DFT results

As measured, PdPb2 (I4/mcm) has a Debye temperature of 152 K (calorimetric, low-temperature specific heat). At the r²SCAN+rVV10 level, PdPb2 (space group I4/mcm) shows a longitudinal acoustic velocity (vL) of 2.96 km/s, a transverse speed of sound of 1.32 km/s and a Debye temp. of 155 K.

According to DFT (PBEsol), Ni3S2 (space group R32) has a longitudinal acoustic velocity (vL) of 6.13 km/s, a transverse speed of sound of 3.18 km/s and a Debye temp. of 452 K.

In experiments on AlP (F-43m), the Debye temperature is 687 K (300 K). According to revPBE, zinc-blende AlP has a longitudinal acoustic velocity (vL) of 7.91 km/s, a transverse speed of sound of 4.54 km/s and a Debye temp. of 538 K.

In experiments on TlSe (I4/mcm), the Debye temperature is 180 K (tetragonal). According to LAK, tetragonal TlSe (space group I4/mcm, no. 140) has a longitudinal acoustic velocity (vL) of 2.28 km/s, a transverse speed of sound of 1.19 km/s and a Debye temp. of 122 K.